ordered Hf$_{0.5}$Zr$_{0.5}$O$_{2}$ in Pmn2$_{1}$, -1.5% axial strain in the [100] direction; PBEsol; static relative permittivity 25.8 [expt.: Hf0.5Zr0.5O2 (alloy, mixed orthorhombic/tetragonal): static permittivity 36 (298 K, 10 nm ALD film, oxygen-rich (10 s ozone dose), 1 kHz, zero bias, small-signal capacitance)]
YIn$_{2}$GaN$_{4}$ in Pmm2; PBEsol; computed minimum direct band gap 0.781 eV
Pt$_{5}$Ge in C2/m; optB88-vdW (remark: doubtful: it includes the strain energy of another functional's geometry); formation enthalpy -0.09 eV per atom
Au$_{3}$VSe$_{4}$ in P$\bar{4}$3m, (110) biaxial strain, ε = -0.75%; WC; volume per atom 26.6 Å³/atom
HgSnCl$_{6}$ in R$\bar{3}$; LDA; electron effective mass m* 0.33 m_0
MgCd2HgSe4 in I-42m; PBEsol; lowest zone-center optical phonon frequency (negative if imaginary) 33.41 cm⁻¹
ordered MgSe$_{0.5}$Te$_{0.5}$ in R$\bar{3}$m, P = 2 GPa; HSE06; computed minimum direct band gap 2.144 eV
ordered Sr$_{0.5}$Ca$_{0.5}$AuZn in P$\bar{3}$m1; HSE06; electronic DOS in a window of about ±0.2 eV centered on the Fermi energy 0.501 states/eV per atom
ε-indium monoselenide; MACE-MPA-0+D3(BJ) (machine-learned potential) (remark: without LO-TO splitting); highest optical phonon frequency at Γ 223 cm⁻¹ [expt.: highest zone-centre phonon 226 cm⁻¹ (Raman scattering)]
Cs2NaCdF6 in Fm-3m, +3.6% biaxial strain in the (001) plane; r2SCAN; computed bandgap 0.00 eV
CdHg$_{2}$S$_{2}$Se in C2; r2SCAN; static relative permittivity 14.2
MnIrPtAu in Pmmm; HSE06 (remark: not the ground state); electronic DOS in a window of about ±0.2 eV centered on the Fermi energy 0.469 states/eV per atom; spin polarisation near the Fermi level -17.00 %; Voigt–Reuss–Hill shear modulus 83.17 GPa; aggregate Young's modulus Y (VRH) 219.4 GPa; maximum site-projected spin moment 4.349 μB; ν$_{VRH}$ 0.319
Sc2Cu3Zn in P-3m1; rev-vdW-DF2; electronic DOS in a window of about ±0.2 eV centered on the Fermi energy 0.628 states/eV per atom
ordered K$_{0.5}$Li$_{0.5}$Se$_{3}$At in R3; r2SCAN; crystallographic density D$_{x}$ 4.144 g/cm³; average nearest-neighbour interatomic distance 2.690 Å; lattice constant a 7.010 Å; unit cell dimension c 26.55 Å; average Li-site bond length (6 nearest neighbors) 2.895 Å
ordered Mg$_{0.25}$Zn$_{0.75}$Se$_{0.75}$Te$_{0.25}$ in R3m; r2SCAN (remark: without LO-TO splitting); highest optical phonon frequency at Γ 291 cm⁻¹
Zr2MoAu in P4/mmm; MS-PBEl; electronic DOS in a window of about ±0.2 eV centered on the Fermi energy 0.780 states/eV per atom; mean magnitude of the group velocity on the Fermi surface 4.028 10⁵ m/s